Within hybrid DFT (HSE06), Ag<sub>3</sub>Rb<sub>3</sub>Sb<sub>2</sub> (R-3m) is found to have a calculated bandgap energy of 1.8 eV.

Within r2SCAN50, LaNa<sub>2</sub>S<sub>3</sub>ScSe (Pm) (+2% (010) biaxial strain) is found to have a calculated direct band gap of 5.314 eV, a strain energy of 5.609 meV/atom and a mean biaxial stress (tension positive) of 1.864 GPa.

Within LAK, CsSbZn (P-6m2) is found to have a harmonic mean of the directional hole effective masses of 0.130 m0.

F<sub>4</sub>N<sub>2</sub>V (P-1) was studied in rVV10, where its calculated bandgap energy equals 1.0 eV.

Within hybrid DFT (HSE06), CoITe (Pmmn) (uniaxial [100] strain of +0.8%) is found to have a density of states within about 0.2 eV of the Fermi energy of 0.204 states/eV per atom.

Within DFT (PBEsol), Al<sub>2</sub>As<sub>3</sub>B (P3m1) is found to have an E<sub>form</sub> of -0.1 eV per atom.

8H-CSi (uniaxial [1-100] strain of +1.5%) was studied in PET-OMAD-S (machine-learned potential), where its cell volume per atom equals 10 Å^3/atom. In the lab, unstrained CSi (8-layer polytype, P63mc) shows a volume of 10.34 Å³/atom (diffraction).

B19 MoPt was studied in r2SCAN+SOC, where its density of states within about 0.2 eV of the Fermi energy equals 0.672 states/eV per atom and its mean carrier speed at the Fermi energy equals 3.779 10⁵ m/s.

MoO<sub>2</sub>Sn (C2/m) was studied in LDA+U, where its magnetic moment equals 0.0 μB per atom.

N<sub>6</sub>Nb<sub>5</sub>Ti (P-62m) was studied in DFT (r2SCAN), where its electrical resistivity at 300 K equals 35 μΩ cm.

Ag<sub>2</sub>BInS<sub>4</sub> (I-4) (+3% biaxial strain parallel to (001), zero out-of-plane strain) was studied in r2SCAN+D3(BJ), where its strain energy equals 17.13 meV/atom and its mean biaxial stress (tension positive) equals 4.281 GPa.

Within CAM-B3LYP+SOC, BiCa<sub>2</sub>Cd<sub>2</sub>P<sub>2</sub>SbSr<sub>2</sub> (Cm) (keeping the Sr<sub>2</sub>Ca<sub>2</sub>Mg<sub>2</sub>P<sub>2</sub>BiSb lattice) is found to have a calculated bandgap energy of 3.1 eV.